Simulation summary

[HSE06] H2Cd2O2BrCl (P3m1): calculated band gap = 2.98 eV
[HSEsol] LaCuO₂, film with its surfaces parallel to the (112̄0) planes, ~8 Å thick: calculated band gap = 3.56 eV
[PBE0@PBE] Ga2AlP2As (Cm): calculated band gap = 2.77 eV
[PBE] InSb (indium monoantimonide), film with its surfaces parallel to the (110) planes, about 9 Å thick, with phosphorus in place of the outermost antimony: calculated band gap = 0.58 eV
[HSE06] Zn2AsBr (R3m), (11-20) surface, 4.0 Å film: calculated band gap = 3.28 eV
[revPBE+D3] ordered AlP₀.₈As₀.₂ (#160): calculated band gap = 1.32 eV
[PBEsol] Mn₃Pd₂Au (#65), (010)-oriented surface, 18.1 Å slab: calculated band gap = 0.00 eV
[HSE06+D3(BJ)] WZ indium monoarsenide, (101̄0)-oriented surface, 7.4 Å slab: calculated band gap = 1.46 eV [measured: InAs (wurtzite, P63mc): band gap = 0.48 eV (nanostructure, 10 K, polarized photocurrent spectroscopy)]
[GW (G0W0@PBE)] cubic strontium titanium trioxide (#221): calculated band gap = 3.49 eV [measured: band gap = 3.2 eV (powder, photoelectrochemical photocurrent spectrum)]
[PBEsol] Sr₂TiSnO₆ (#87), (100)-oriented surface, 8.4 Å slab: calculated band gap = 2.52 eV
[r²SCAN] Nb₂GeSe (#44): calculated band gap = 0.00 eV
[HSE06] Zr₂Sn₂SeS₇, 2D form: calculated band gap = 1.03 eV
[PBE] beta-elemental tin, (110)-oriented surface, 6.2 Å slab: calculated band gap = 0.00 eV [measured: bulk Sn (I41/amd): band gap = 0 eV (a metal, no gap)]
[HSE06] KNaSe (#216): calculated band gap = 2.95 eV
[PBE+D3(BJ)] BiSbNb₂Cl₁₆ (#5): calculated band gap = 1.54 eV
[PBE] hcp caesium, (0001)-oriented surface, 17.6 Å slab: calculated band gap = 0.00 eV [measured: bulk Cs (phase not stated): band gap = 0 eV (metallic, no gap)]
[HSE06] LiBGeO₄ (#82), (100)-oriented surface, 6.8 Å slab: calculated band gap = 4.30 eV
[WC] ordered Sc₀.₆In₀.₄N (#12), (100)-oriented surface, 9.2 Å slab: calculated band gap = 0.00 eV
[PBEsol] NbAsP (#12), (100)-oriented surface, 12.1 Å slab: calculated band gap = 0.00 eV
[PBEsol] Sc₆YGa₃N₁₀ (#38) (remark: doubtful: the gap is so narrow that the bands may be crossed or inverted): calculated band gap = 0.13 eV
[GLLB-SC] O3-NaScO₂ (#166): calculated band gap = 7.34 eV
[PBE+D3(BJ)] In₂AlAs₃ (#44), (100)-oriented surface, 6.3 Å slab: calculated band gap = 0.40 eV
[HSE06@PBE] Na₃AsS₄ (sodium tetrathioarsenate) (#217), (001)-oriented surface, 17.5 Å slab: calculated band gap = 2.69 eV
[GW (G0W0@PBE)] InGa₅P₃SbAs₂ (#6): calculated band gap = 0.96 eV
[HSE06@PBE] Pb₃GeSSe₂Te, 2D form: calculated band gap = 1.54 eV
[HSE06] InGaPAs (#160), (112̄0)-oriented surface, 8.3 Å slab: calculated band gap = 1.86 eV
[PBE] ScGaAl₂N₄ (#99), (110)-oriented surface, 10.7 Å slab: calculated band gap = 0.99 eV
[HSE06@PBE] ordered MgS₀.₅Se₀.₅ (#156), (112̄0)-oriented surface, 4.1 Å slab: calculated band gap = 4.19 eV
[HSE06+D3(BJ)] InGaPSb (#160), (112̄0)-oriented surface, 4.2 Å slab: calculated band gap = 2.11 eV
[r2SCAN+D4] CaMgCuS₃ (#189): calculated band gap = 0.00 eV
[HSE06] SnPtSe₄ (#13), 2D form, 1 layer thick: calculated band gap = 2.06 eV
[PBE+D3(BJ)] Mg₂Ge₃O₈ (#12), (100)-oriented surface, 4.9 Å slab: calculated band gap = 3.09 eV